CsRbPdHgI<sub>6</sub> [I-4m2, tetragonal] by PET-OMat-S (machine-learned potential) -> E<sub>form</sub> -0.89 eV/atom
NiAs-type chromium monotelluride [P6<sub>3</sub>/mmc, hexagonal], (10-10) slab, film thickness 7.1 Å by CHGNet 0.3.0 (machine-learned potential) -> surface energy per unit area 0.17 J/m^2
iron platinum (FePt), (110) surface slab, around 8 Å in thickness by WC -> DOS within ~0.2 eV of E<sub>F</sub> 1.112 states/eV per atom, spin polarization ratio near the Fermi energy -49.76 %, maximum spin magnetic moment on a single atom 3.088 Bohr magnetons
In2Ga4AsP5 [Cm] by DFT (LDA) -> atomic volume 22.0 A^3/atom
Nb5Te4 [I4/m], (001) surface, 3.6 Å film by DFT-PBE (remark: doubtful: it includes the strain energy of another functional's geometry) -> surface energy per unit area 1.01 J/m^2
B2 CoFe [Pm-3m], (110) surface, 7.9 Å film by DFT-PBEsol (remark: doubtful) -> spin polarization ratio near the Fermi energy -56.53 %
zirconium carbide (ZrC) [R3m, rhombohedral], (11-20) slab, film thickness 4.9 Å by DFT-PBE -> mean nearest-neighbour (NN) spacing 2.070 angstrom, extent of the slab's atomic coordinates along the surface normal 3.193 angstrom, minimum distance between any two atoms 1.476 angstrom
silicon phosphide (SiP), neutral silicon-on-phosphorus antisite (site 1 of 3) in a sheet, supercell size: 36 atoms, chemical potential limit: P-rich by PBEsol+D3 (remark: doubtful: it includes the strain energy of another functional's geometry) -> formation energy 2.11 eV
WSSe [P3m1], sheet, 4 layers by vdW-DF-cx (remark: doubtful) -> E<sub>vac</sub> − E<sub>VBM</sub> 4.60 eV
Ni2CuZn3 [P4/mmm] by DFT-PBEsol -> lattice constant a 2.676 angstrom, c-axis length 9.895 angstrom, ρ<sub>calc</sub> 8.837 g cm⁻³, mean nearest-neighbour (NN) spacing 2.496 angstrom, minimum distance between any two atoms 2.482 angstrom
Sn<sub>2</sub>Si<sub>3</sub>C<sub>5</sub> [Cm, monoclinic] by WC -> calculated largest gap near E<sub>F</sub> 1.022 eV, calculated ε(lowest unoccupied) − ε(highest occupied) 1.022 eV
YCI [C2/m, monoclinic] by DFT (LDA) -> atomic volume 23.1 A^3/atom [experiment: volume 24.03 Å³/atom (diffraction)]
GeSi3 [Cm], As substituting for Ge (site 2 of 2), 12.5% As by DFT-PBEsol -> calculated ε(lowest unoccupied) − ε(highest occupied) 0.000 eV
MgZn<sub>2</sub>O<sub>3</sub> [Cmc2<sub>1</sub>, orthorhombic] by SevenNet-0 (machine-learned potential) -> E<sub>form</sub> -1.87 eV/atom
IrCo [C2/m, monoclinic], (001) slab, film thickness 12.9 Å by DFT-PBEsol -> surface energy per unit area 3.35 J/m^2
Sb<sub>4</sub>Se<sub>3</sub>Te<sub>3</sub> [C2/m, monoclinic], germanium on the antimony site (site 2 of 2), 25% Ge doping by rev-vdW-DF2 -> lattice constant a 19.70 angstrom, cell parameter along the b axis 4.112 angstrom, c-axis length 7.092 angstrom, average bond length at the dopant site (6 nearest neighbors) 2.908 angstrom, ΔV<sub>atom</sub>/V<sub>atom</sub> -4.747 %
BiSbSeTe<sub>2</sub> [R3m, rhombohedral] by PBE+D3(BJ) -> lattice constant a 4.246 angstrom, c-axis length 29.45 angstrom, ρ<sub>calc</sub> 7.204 g cm⁻³, mean nearest-neighbour (NN) spacing 3.018 angstrom, mean interlayer distance 9.816 angstrom
SnSi2Ge3 [Imm2] by GLLB-SC -> calculated VBM–CBM gap 0.53 eV
hafnium oxide (HfO<sub>2</sub>) [P4<sub>2</sub>/nmc, tetragonal] by WC -> calculated min. direct gap 4.537 eV [experiment: HfO2 (phase not stated): smallest direct gap 5.9 eV]
TaVC<sub>2</sub> [Pmm2, orthorhombic] by DFT-r2SCAN -> calculated VBM–CBM gap 0.00 eV
Hf<sub>2</sub>TiC<sub>3</sub> [Cmmm, orthorhombic], (010) slab, film thickness 6.8 Å by DFT-PBEsol -> work function φ 4.26 eV
InAlO<sub>3</sub> [R32, rhombohedral] by DFT (LDA) (remark: doubtful) -> reciprocal of the direction-averaged inverse hole effective mass 1.809 m_e
Ga4Se3S [Cm], sheet, 1 layer by PBEsol+D3+SOC (remark: doubtful) -> E<sub>vac</sub> − E<sub>VBM</sub> 5.84 eV
Ir<sub>2</sub>Co<sub>3</sub> [Immm, orthorhombic], (001) slab, film thickness 6.5 Å by PET-OMat-S (machine-learned potential) -> surface energy per unit area 2.57 J/m^2